Simulation summary

- KBa2O6I (space group R-3), V_O⁰ center, 30 atoms per supercell, pure elements as reference: SevenNet-0 (machine-learned potential) formation energy 2.34 eV
- Au3GaAl2 (space group P21/m), Ga_Al⁰ center (8-fold site), supercell size: 24 atoms: rMS-RPBEl D(E) averaged from about 0.4 eV below to about 0.4 eV above EF 0.263 states/eV per atom
- Ti2C (100) (space group Pnma), 5.0 Å thin film: PBEsol D(E) averaged from about 0.2 eV below to about 0.2 eV above EF 0.904 states/eV per atom
- Sr2MgAu3Al4 (space group P-4m2): r²SCAN D(E) averaged from about 0.4 eV below to about 0.4 eV above EF 0.466 states/eV per atom
- La4NiPt5Mn2Si8 (space group Fmm2): r²SCAN D(E) averaged from about 0.4 eV below to about 0.4 eV above EF 0.422 states/eV per atom, spin polarisation of the electronic states near the Fermi level 7.08 %, maximum spin magnetic moment on a single atom 3.719 μ_B, E_mix (ref. La2Ni3MnSi4 and La2Pt3MnSi4, both P-4m2) -8.808 meV/atom
- Ba2Mg2Ga (space group C2/c), Ga_i⁰ center, 40 atoms per supercell, pure elements as reference: r²SCAN formation energy 0.20 eV
- Ga7AlSe5S3 (space group P3m1), In substituting for Ga (site 4 of 7), 1 in 21: r2SCAN+D3(BJ) a-axis length 3.701 angstrom, c-axis lattice parameter 31.89 angstrom, mean dopant-site bond length (CN = 4) 2.542 angstrom, change in cell volume per atom 0.864 %
- Ta6Nb (10-11) (space group R-3), 8.2 Å thin film: HSE06 work function φ 3.95 eV
- BaPdAg2In4 (space group R-3m), (10-10) surface, 5.4 Å film: r²SCAN work function φ 3.60 eV
- Zr8Ga4CN3 (space group P-3m1), V_Zr⁰ center (site 4 of 4), 48 atoms per supercell, pure elements as reference: r2SCAN+D3(BJ) formation energy 3.81 eV
- MgPtSi (space group Pnma), Sn_Si center, 1 in every 16 substituted: r²SCAN substitutional energy 0.68 eV
- In2AlSb3 (100) (space group Cmc21), 8.9 Å thin film: HSE06 (remark: doubtful: it includes the strain energy of another functional's geometry) specific surface energy 0.36 J/m²
- Sr2ScO3F (space group P4/nmm), V_F⁰ center, supercell size: 28 atoms: HSE06 theoretical largest eigenvalue gap in the neighborhood of the Fermi level 2.405 eV, theoretical highest occupied to lowest unoccupied eigenvalue gap 0.966 eV, total magnetic moment per cell 1 μ_B, maximum spin magnetic moment on a single atom 0.033 μ_B [measured: undoped Sr2ScO3F (K2MgF4-type layered perovskite, I4/mmm): band gap 5.38 eV (powder, diffuse reflectance spectroscopy)]
- La2Cu4Ga3Sn (space group P-4m2), neutral Cu-on-Ga antisite (5-fold site), 30-atom cell, from the pure elements: r2SCAN+SOC (remark: doubtful: it includes the strain energy of another functional's geometry) formation energy 1.30 eV
- SnI2 (space group C2/m), nanosheet, 2 monolayers: r2SCAN+rVV10 electron affinity 3.73 eV
- Ni2CuAl5 (space group R3m): r²SCAN a-axis length 2.773 angstrom, c-axis lattice parameter 48.99 angstrom